Computed values

Task: estimate the PBE0@PBE result for Hf$_2$MgO$_5$ (Cmcm, No. 63) (uniaxial strain ∥ [010]: -1.6%).
Answer: calculated band gap E$_g$ 7.43 eV

Task: estimate the PBE result for Ir$_2$RuWO$_8$ (Cmmm, No. 65) (-3% (100) biaxial strain).
Answer: calculated band gap E$_g$ 0.00 eV

Task: estimate the LDA+SOC result for Ge$_3$Si$_8$C (Cm, No. 8) (uniaxial strain ∥ [100]: -1.5%).
Answer: calculated band gap E$_g$ 0.00 eV

Q: What does LDA give for AlB$_5$N$_6$ (Amm2, No. 38) (at 1.5 GPa)?
A: The calculated band gap E$_g$ is 2.05 eV.

Q: What does PBEsol give for TiSrO$_3$ (P4mm, No. 99)?
A: The calculated band gap E$_g$ is 1.82 eV.
As measured, TiSrO3 (cubic perovskite, Pm-3m) has a band gap of 3.2 eV.

Q: What does GW (G₀W₀@PBE) give for YGa2InN4 (P2/m)?
A: The calculated band gap E$_g$ is 0.63 eV.

Task: estimate the r2SCAN result for a nanosheet of SnZrS$_4$.
Answer: calculated band gap E$_g$ 0.61 eV

Task: estimate the HSE06@PBE result for Al$_4$GaP$_5$ (Imm2, No. 44) (in the unit cell of GaAl$_4$As$_5$).
Answer: calculated band gap E$_g$ 2.46 eV

Q: What does GLLB-SC give for CuAu-ordered GaAlN2 (P-4m2) (-1.5% biaxial strain in the (110) plane)?
A: The calculated band gap E$_g$ is 4.36 eV.

Task: estimate the PBEsol result for ZnGaInO$_4$ (R3m, No. 160).
Answer: calculated band gap E$_g$ 1.15 eV
As measured, ZnGaInO4 (R-3m) has a band gap of 3.5 eV (single crystal).

Q: What does AM05 give for GeSi2N4 (R3m)?
A: The calculated band gap E$_g$ is 2.46 eV.

Q: What does PBE+D3(BJ) give for wurtzite InP (ε$_{biax}$ = +2% in the (0001) plane, all other strains zero)?
A: The calculated band gap E$_g$ is 0.49 eV.
Measurements on InP (P63mc) find a band gap of 1.42 eV (nanostructure, 300 K, photoluminescence).

Q: What does PBE give for CrMg$_2$O$_4$ (I4/mmm, No. 139)?
A: The calculated band gap E$_g$ is 0.00 eV.

Q: What does PBE0@PBE give for AuRbSe (Cmcm, No. 63) (+1.5% shear deformation between [001] and [010])?
A: The calculated band gap E$_g$ is 3.32 eV.

Q: What does PW91 give for HgMgH$_3$F (Amm2, No. 38) (at 4 GPa)?
A: The calculated band gap E$_g$ is 0.60 eV.

Task: estimate the mBJ result for Pb2ZrTiO6 (P4/mmm).
Answer: calculated band gap E$_g$ 2.41 eV

Task: estimate the PBE+D3(BJ) result for AlGa$_3$P$_2$Sb$_2$ (I2$_1$2$_1$2$_1$, No. 24).
Answer: calculated band gap E$_g$ 0.25 eV

Task: estimate the HSE06@PBE result for cubic double perovskite TaAlSr$_2$O$_6$.
Answer: calculated band gap E$_g$ 5.44 eV

Q: What does HSE06@PBE give for ZrSiC$_2$ (P3m1, No. 156)?
A: The calculated band gap E$_g$ is 1.64 eV.

Task: estimate the LDA result for BaSrTiSnO6 (Pmmm).
Answer: calculated band gap E$_g$ 2.65 eV

Q: What does PBE give for a nanosheet of Ge$_5$SiP$_6$ (biaxially strained in plane by +4.8%)?
A: The calculated band gap E$_g$ is 1.19 eV.

Task: estimate the r2SCAN result for VTi$_2$HfO$_8$ (Pmmm, No. 47) (+1.8% shear deformation between [010] and [001]) (remark: doubtful: so small a gap may close between the k-points).
Answer: calculated band gap E$_g$ 0.06 eV

Task: estimate the PBE result for TbAs (Fm-3m) (-2.25% biaxial strain in the (001) plane).
Answer: calculated band gap E$_g$ 0.00 eV

Task: estimate the LAK result for Ir4ZrGa3 (Im-3m).
Answer: calculated band gap E$_g$ 0.00 eV

Q: What does LDA give for NaBaZrTaO6 (F-43m)?
A: The calculated band gap E$_g$ is 2.64 eV.

Task: estimate the PBEsol+D3(BJ)+SOC result for alpha-BeCl$_2$ (Ibam, No. 72).
Answer: calculated band gap E$_g$ 6.29 eV

Q: What does PBE give for ilmenite-type TaLiO$_3$ (R$\bar{3}$, No. 148)?
A: The calculated band gap E$_g$ is 4.41 eV.
Experimentally, TaLiO3 (R3c) has a band gap of 4.7 eV.

Q: What does rev-vdW-DF2 give for Ge$_6$O (P$\bar{3}$1m, No. 162)?
A: The calculated band gap E$_g$ is 0.00 eV.

Q: What does vdW-DF-cx give for NbZrSr$_2$O$_6$ (P4/mmm, No. 123)?
A: The calculated band gap E$_g$ is 0.00 eV.

Q: What does HSE06@PBE give for In$_7$BP$_6$As$_2$ (Pm, No. 6)?
A: The calculated band gap E$_g$ is 0.86 eV.

Q: What does SCAN give for α-Sr2VO4 (I4/mmm)?
A: The calculated band gap E$_g$ is 0.00 eV.
As measured, Sr2VO4 (I4/mmm) has a band gap of 0.2 eV (film, optical conductivity).

Q: What does LDA give for Al$_3$In$_2$PAs$_4$ (Cm, No. 8)?
A: The calculated band gap E$_g$ is 0.82 eV.